Compound & Space group & experiment & Theory & Remark & Result \\
\hline
ZnSiBi$_{2}$ & I$\bar{4}$2d, tetragonal & - & r²SCAN+rVV10 & - & formation energy 0.22 eV per atom \\
Ta$_{3}$Al & Pm$\bar{3}$n, cubic & - & DFT-r2SCAN & - & spin polarisation of the current, negative for the minority spin 0.00 %; lowest plasma frequency of any direction 4.60 eV; highest plasma frequency of any direction 4.60 eV; resistivity times mean free path 8.1 10⁻¹⁶ Ω m²; resistivity times mean free path, along the best axis 8.1 10⁻¹⁶ Ω m²; resistivity times mean free path, along the worst axis 8.1 10⁻¹⁶ Ω m² \\
Ge$_{2}$TeS & P2$_{1}$/m, monoclinic & - & HSE06 with spin-orbit coupling & - & excess of the least direct gap over the band gap by HSE06 with spin-orbit coupling 0.26 eV; narrowing of HSE06's band gap by spin-orbit coupling 0.02 eV \\
Y2TiN3 & Immm & - & DFT-r2SCAN & - & formation energy -1.80 eV per atom \\
CuCd$_{2}$GaTe$_{4}$ & I$\bar{4}$, tetragonal & - & DFT-r2SCAN & - & electronic permittivity 9.39 \\
3R-AgGaO$_{2}$ & - & band gap = 2.5 eV (3-layer polytype, powder, diffuse reflectance) & DFT-HSE06 & - & computed band gap 2.02 eV \\
TmBO$_{3}$ & Ama2, orthorhombic & - & DD-r²SCANH & 4f levels left out & computed band gap 7.92 eV \\
Cd$_{2}$ZnTe$_{2}$Se & Cmc2$_{1}$, orthorhombic & - & r²SCAN's bands fitted to HSE06's (with spin-orbit coupling) & - & band gap of the bands used, in HSE06 with spin-orbit coupling 1.52 eV \\